Computed values

In the lab, undoped RbAuI4O12 (C2) shows a band gap of 2.5 eV.
Q: What does HISS give for Mo substituting for I (site 1 of 2) in RbAuI4O12 [C2] (1 in 8) (remark: doubtful)?
A: The calculated width of the largest electronic gap close to E$_F$ is 2.081 eV.

Task: estimate the HSE06 result for tetragonal Zr$_4$CN$_3$ [P4/mmm].
Answer: N(E) within ~0.2 eV of E$_F$ 0.255 states/eV per atom

Task: estimate the PBEsol result for rhombohedral Y$_2$Rh$_3$Au [R-3m].
Answer: N(E) within ~0.4 eV of E$_F$ 0.782 states/eV per atom

Q: What does HSE06 give for the (010) surface of monoclinic LaNiO$_3$ [C2/c] (8.2-Å-thick slab)?
A: The magnetization M is 0.20 μB per atom.

Q: What does HSE06 give for substitutional tantalum on the niobium site in tetragonal LaNb$_2$Al$_4$ [I4/mmm] (1/8 substitution)?
A: The substitution energy is 0.17 eV.

Q: What does GW (G₀W₀@r²SCAN) give for the (010) surface of orthorhombic Ga$_2$AlPAs$_2$ [Imm2] (5.9-Å-thick slab)?
A: The calculated electronic band gap is 1.57 eV.

Task: estimate the r²SCAN result for a neutral Ru interstitial in Fr2KRuF6 [Fm-3m] (30-atom cell).
Answer: N(E) within ~0.4 eV of E$_F$ 0.205 states/eV per atom, spin polarisation in the vicinity of the Fermi level -81.75 %, M$_{tot}$ per cell 5 μB and largest single-site spin moment (m$_{max}$) 2.331 μB

Task: estimate the r²SCAN+rVV10 result for a neutral sulfur-site vacancy (site 6 of 6) in monoclinic ordered W$_{0.25}$Mo$_{0.75}$S$_{1.5}$Te$_{0.5}$ [Pm] (24 atoms/cell).
Answer: mean radial displacement of the defect's first coordination shell (positive outward) -0.025 Å and maximum change in position of a host atom 0.082 Å